DFT results

Formula  Symmetry  System  observed  Theory  Remark  Atomic volume [Å³ per atom]
tetragonal Sn₂PtSrGe  I4mm, No. 107  -  -  HSEsol  -  23.4
orthorhombic SnGeO₄  Pmma, No. 51  2/2 superlattice  -  MACE-MPA-0 (machine-learned potential)  -  12.6
orthorhombic Cu₄MoNbTi₆  Pmmm, No. 47  1/1 superlattice  -  DFT (PBEsol)  -  14.7
monoclinic RuFeLa₂Ge₂  P2₁/m, No. 11  2/2 superlattice  -  DFT (PBEsol)  -  20.6
orthorhombic Nb₂SeS  Pmm2, No. 25  4/4 superlattice  -  DFT (PBEsol)  -  16.2
C15 ScAl2  Fd-3m  -  -  r2SCAN meta-GGA  -  18.0
ZnCdC2N4  R-3m  2 + 2 superlattice  -  BEEF-vdW  -  12.6
monoclinic Y₂C₃N₆  C2/m, No. 12  -  -  DFT (PBEsol)  -  12.5
ThSi2-type YSi₂  I4₁/amd, No. 141  -  YSi2 (P6/mmm): volume = 17.53 Å³/atom (diffraction)  r2SCAN+SOC  -  19.2
NbPd2  Immm  -  -  TPSS  -  15.6
orthorhombic AgCuAs₂S₂  Pmc2₁, No. 26  1/1 superlattice  -  PET-OMAD-S (machine-learned potential)  -  20.8
orthorhombic CoMn₃  Pmmn, No. 59  -  -  PET-OMat-S (machine-learned potential)  -  10.5
tetragonal Ga₂Co₂Sc  I4/mmm, No. 139  -  -  DFT (PBEsol)  -  14.6
orthorhombic Al₂PtPdY₄  Pmm2, No. 25  2/2 superlattice  -  DFT (PBEsol)  -  22.7
orthorhombic GaZnPO  Pmc2₁, No. 26  -  -  r2SCAN meta-GGA  -  15.6
Nd2CdHg  P4/mmm  1 + 1 superlattice  -  HISS  doubtful: the cells may be in different spin or electronic states, so their differences needn't come from the stated change  28.2
HfZrNi4Si4  Cmmm  1 + 1 superlattice  -  r2SCAN meta-GGA  -  13.4
cubic VN  -  -  volume = 8.79 Å³/atom (diffraction)  r2SCAN meta-GGA  -  8.7
rhombohedral SmLiSe₂  R-3m, No. 166  -  -  DFT (PBEsol)  -  23.1
tetragonal CaSrNa₂Sb₂  P-4m2, No. 115  1/1 superlattice  -  HSE06 hybrid DFT  -  35.2
rhombohedral GeHfO₃  R3m, No. 160  -  -  r2SCAN meta-GGA  -  13.9
Rh4Ni  I4/mmm  -  -  r2SCAN meta-GGA  -  13.2
tetragonal Al₂ScLaO₆  P4/mmm, No. 123  2/2 superlattice  -  DFT-LDA  -  9.8
Ti4NiPt  P4/mmm  1 + 1 superlattice  -  r2SCAN meta-GGA  -  15.2
orthorhombic MoVGe₄  Cmme, No. 67  2/2 superlattice  -  PET-MAD-S 1.6 (machine-learned potential)  -  14.7
orthorhombic PbSnSb₂O₄ICl  Amm2, No. 38  1/1 superlattice  -  HSE06 hybrid DFT  -  21.3
In3Ga3As2Sb4  C222  1 + 1 superlattice  -  DFT (PBEsol)  -  23.3
Y4CdPdAg2  P4/mmm  1 + 1 superlattice  -  r2SCAN meta-GGA  -  23.7
TiMo  Pmma  2 + 2 superlattice  -  PET-OMAD-S (machine-learned potential)  -  15.8
Sc2HfTiRu2Co2  P4mm  1 + 1 superlattice  -  r2SCAN meta-GGA  -  15.6
monoclinic AgCuCo₂W₂Ti₂  Pm, No. 6  2/2 superlattice  -  r2SCAN meta-GGA  -  14.1
rhombohedral GaAlAg₂O₄  R-3m, No. 166  1/1 superlattice  -  DFT (PBEsol)  -  11.4